Computed values

* tetragonal HoNaRbKF6 in P4_2/mmc: DFT-PBEsol volume 17.2 A^3/atom
* tetragonal niobium disulphide in P4_2/mnm: DFT-PBEsol volume 19.8 A^3/atom
* Al6Se5S in P3m1: MACE-MPA-0+D3(BJ) (machine-learned potential) volume 24.3 A^3/atom
* trigonal Cd5PbSe4Te2 in P3m1: DFT-r2SCAN volume 32.7 A^3/atom
* tetragonal AuRuTi4 in P4/mmm, +1.2% strain applied along the [001] axis: DFT-r2SCAN volume 16.2 A^3/atom
* monoclinic InSb3S3Te3 in Pm: rev-vdW-DF2 volume 28.5 A^3/atom
* rhombohedral CsClF6 in R-3m: DFT-PBEsol volume 18.1 A^3/atom
* K2YBiS4 in P2/m: DFT-PBEsol volume 25.8 A^3/atom
* Sn3SiC in Ima2: DFT-PBEsol volume 20.2 A^3/atom
* rhombohedral TiAl2MnO6 in R3: DFT-HSE06 (remark: not the ground state) volume 9.5 A^3/atom
* tetragonal Co4W2Nb in I4mm: DFT-PBEsol volume 12.9 A^3/atom
* MgNa2SnSe4 in I-4: DFT-PBEsol volume 28.6 A^3/atom
* trigonal Mo2HfS8 in P-3m1: r2SCAN+D3(BJ) volume 24.9 A^3/atom
* orthorhombic SnCdS2 in Amm2: r2SCAN+rVV10 volume 22.6 A^3/atom
* orthorhombic tridymite (SiO2) in C2221: Tersoff (force field) volume 15.7 A^3/atom [experiment: volume 15.08 Å³/atom (diffraction)]
* monoclinic CuPdCa3 in P2_1/m: DFT-PBEsol volume 25.1 A^3/atom
* monoclinic Hf4Se5S3 in Pm: PET-MAD-S 1.6+D3(BJ) (machine-learned potential) volume 24.4 A^3/atom
* rhombohedral carbon oxysulfide in R3m, at 3 GPa: r2SCAN+rVV10 volume 16.4 A^3/atom
* orthorhombic carbon dioxide in C222_1: DFT (LDA) volume 7.6 A^3/atom [experiment: CO2 (Pa-3): volume 14.82 Å³/atom (150 K, diffraction)]
* rhombohedral silver bismuth disulfide in R-3m: DFT-PBEsol volume 21.2 A^3/atom [experiment: AgBiS2 (P-3m1): volume 22.79 Å³/atom (diffraction)]
* CdZn2STe2 in C222, -2% biaxial strain in the (001) plane: MACE-MPA-0 (machine-learned potential) volume 24.8 A^3/atom
* TaWIr6 in P-6m2, -2% biaxial strain in the (0001) plane: BEEF-vdW volume 14.6 A^3/atom
* orthorhombic BiScO4 in Cmmm: DFT-r2SCAN volume 12.9 A^3/atom
* tetragonal Ru4Nb4CN3 in I4mm: PET-MAD-S 1.6 (machine-learned potential) volume 12.1 A^3/atom